When unstrained YN (Fm-3m) is measured, the smallest direct gap is 1.45 eV (powder, optical absorption edge). When B1 yttrium nitride (biaxially strained by -1.5% in the (111) plane, cell otherwise fixed) is calculated with RS-DDH, the calculated minimum direct band gap is 1.162 eV. We ran DFT-HSE06 on KNa2YCl6 (R3) (-1.5% (0001) biaxial strain) and found that its calculated minimum direct band gap is 6.885 eV, its strain energy is 1.597 meV per atom and its mean in-plane normal stress in the tension-positive convention is -0.487 GPa. We ran TPSS on Pb5S2SeTe2 (R-3m) and found that its calculated minimum direct band gap is 0.623 eV. When yttrium heptatantalate (P-6c2) (+1.5% (0001) biaxial strain) is calculated with SCAN+rVV10, the calculated minimum direct band gap is 3.645 eV. In the lab, InGaZnO4 (R-3m) shows a band gap of 3.27 eV (powder, optical gap). When IGZO (R3m) is calculated with DD-RSH-CAM, the calculated minimum direct band gap is 4.331 eV. When AlB2N2P (P3m1) is calculated with DFT-HSE06, the calculated minimum direct band gap is 2.293 eV. We ran DFT-HSE06 on Li6Ba4TaNbN8 (C2) and found that its calculated minimum direct band gap is 3.706 eV and its median optical transition energy is 6.798 eV. We ran DFT-HSE06 on ZnInAsSe (R3m) and found that its calculated minimum direct band gap is 1.044 eV and its median optical transition energy is 5.231 eV. When C14H9I (Pnma) (P = 3 GPa) is calculated with HSE06+D3(BJ), the calculated minimum direct band gap is 3.220 eV. When TlVF6 (R-3) is calculated with DFT-HSE06, the calculated minimum direct band gap is 2.882 eV. When C2H5N11O2 (P-1) (P = 4.5 GPa) is calculated with DFT-PBEsol, the calculated minimum direct band gap is 1.692 eV. When potassium niobate (Amm2) (strained +3% in shear between [001] and [100]) is calculated with DFT-HSE06 (remark: doubtful: the cells may differ in a second way, such as a distortion that only some of them made, so their differences needn't come from the stated change), the calculated minimum direct band gap is 4.620 eV. We ran DFT-HSE06 on Rb2CdGeO4 (I-4) and found that its calculated minimum direct band gap is 4.101 eV. We ran BEEF-vdW on SrCd2F6 (C2/m) and found that its calculated minimum direct band gap is 4.201 eV. We ran mTASK on C6H6In2F2Se4 (P-1) (P = 1 GPa) and found that its calculated minimum direct band gap is 4.164 eV. When C5H4N2S2 (P2_1/m) is calculated with v2-sregTM, the calculated minimum direct band gap is 0.670 eV. We ran r²SCANh on Y3ScBi4O12 (Pm) and found that its calculated minimum direct band gap is 3.434 eV. We ran evGW0@r²SCAN on C20H10N2 (P-1) (P = 2 GPa) and found that its calculated minimum direct band gap is 2.236 eV. When PbMg2Se2Te (Immm) (+0.75% axial strain in the [001] direction) is calculated with mTASK, the calculated minimum direct band gap is 2.369 eV. We ran SOGGA on Sr2HfPtO6 (C2/m) (P = 20 GPa) and found that its calculated minimum direct band gap is 2.139 eV. When LuAlH6 (R-3m) is calculated with DD-r²SCANH, the calculated minimum direct band gap is 4.078 eV. When Li2ThBi2 (P-3m1) (at 2 GPa) is calculated with DFT-HSE06, the calculated minimum direct band gap is 1.228 eV and the hole effective mass (harmonic mean over directions) is 0.217 m₀. When CoPSe (P213) (on the lattice of CoPS) is calculated with DFT-r2SCAN, the calculated minimum direct band gap is 1.523 eV. When CaSnC2O6 (R-3) (+1.5% (0001) biaxial strain) is calculated with Hartree-Fock, the calculated minimum direct band gap is 11.73 eV.